Calculated properties

Crystal & Symmetry & observed & Theory & Volume per atom [Å³ per atom] \\
\hline
Mo2N3 & Cm & - & DFT (r2SCAN) & 10.8 \\
InP & Pnnm, no. 58 & InP (F-43m): volume 25.41 Å³/atom (diffraction) & r2SCAN+rVV10 & 26.4 \\
LiRu$_9$ & P$\bar{6}$m2, no. 187 & - & DFT (r2SCAN) & 13.6 \\
Ca$_2$Ti$_5$O$_9$ & P1, no. 1 & - & r2SCAN+U & 11.1 \\
CaTi(BO3)2 & R-3 & - & DFT (r2SCAN) & 10.4 \\
AgCdAsS$_3$ & P4$_3$22, no. 95 & - & DFT (r2SCAN) & 21.1 \\
Ta$_{4}$CsTe$_{6}$ & No. 2 & - & r2SCAN+rVV10 & 32.9 \\
KNa$_3$Ga$_4$O$_8$ & P$\bar{4}$, no. 81 & - & hybrid DFT (HSE06) & 13.6 \\